First-principles data

crystal	space group	system	functional	remark	result	experiment
Ga2AlBN4	P-42m	+0.75% biaxial strain in the (001) plane	DFT-PBEsol	-	theoretical bandgap energy 2.85 eV	-
Bi3La4Sb	Pm-3m	-	PET-OMAD-S (machine-learned potential)	-	formation enthalpy -0.91 eV atom⁻¹	-
3C-SiC	F-43m	-2.4% strain along [110], no Poisson relaxation	Tersoff (force field)	-	strain energy per atom 9.625 meV/atom; uniaxial stress (+ tensile, − compressive) -12.56 GPa	-
rock-salt CsI	-	-	DFT (LDA)	-	cell volume per atom 51.7 Å³ per atom	CsI (Pm-3m): volume 47.62 Å³/atom (diffraction)
TiH2	P42/mnm	-	rev-vdW-DF2	-	cell volume per atom 8.1 Å³ per atom	TiH2 (Fm-3m): volume 7.42 Å³/atom (diffraction)
calcite-type GaBO3	-	-	DFT (LDA)	-	theoretical bandgap energy 4.54 eV	-
Heusler InAu2Hf	-	-	DFT (LDA)	-	N(E) within ~0.2 eV of E_F 0.308 states/eV per atom	-
AlCuAg2	I-4m2	-	DFT-r2SCAN	-	lowest optical-branch frequency at the BZ center (negative for an imaginary mode) 104.6 cm-1	-
Ag3NaCl4	Pm-3m	-	PET-OMAD-S (machine-learned potential)	-	cell volume per atom 20.5 Å³ per atom	-
Al2LaAs2	P-3m1	-	DFT-PBEsol	-	lowest optical-branch frequency at the BZ center (negative for an imaginary mode) 101.9 cm-1	-
CsCl-type ZnSc	-	-	DFT-PBEsol	-	cell volume per atom 18.0 Å³ per atom	volume 18.80 Å³/atom (diffraction)
Ir3Ti	I4/mmm	-	DFT-PBEsol	-	crystal density 18.32 g cm⁻³; mean nearest-neighbor separation 2.712 angstrom; unit-cell parameter a 3.836 angstrom; unit-cell parameter c 7.694 angstrom; average nearest-neighbor distance at the 12-coordinate Ir site 2.715 angstrom	-
Au2Ba	P6/mmm	(10-10) in-plane biaxial strain of -1%	DFT (LDA)	-	N(E) within ~0.2 eV of E_F 0.334 states/eV per atom; average band velocity magnitude at E_F 6.120 10⁵ m/s	-
Ni2B	I4/mcm	-	LDA (VWN)	-	theoretical bandgap energy 0.00 eV	band gap 0 eV (metallic, no gap)
NaTlO2	R-3m	-2% biaxial strain in the (0001) plane	DFT-PBEsol	-	strain energy per atom 7.622 meV/atom; half-trace of the in-plane stress tensor (compression negative) -4.492 GPa	-
AlGa2ScN4	P-4m2	-	DFT-PBEsol	without LO-TO splitting	top zone-centre optical mode 744 cm-1	-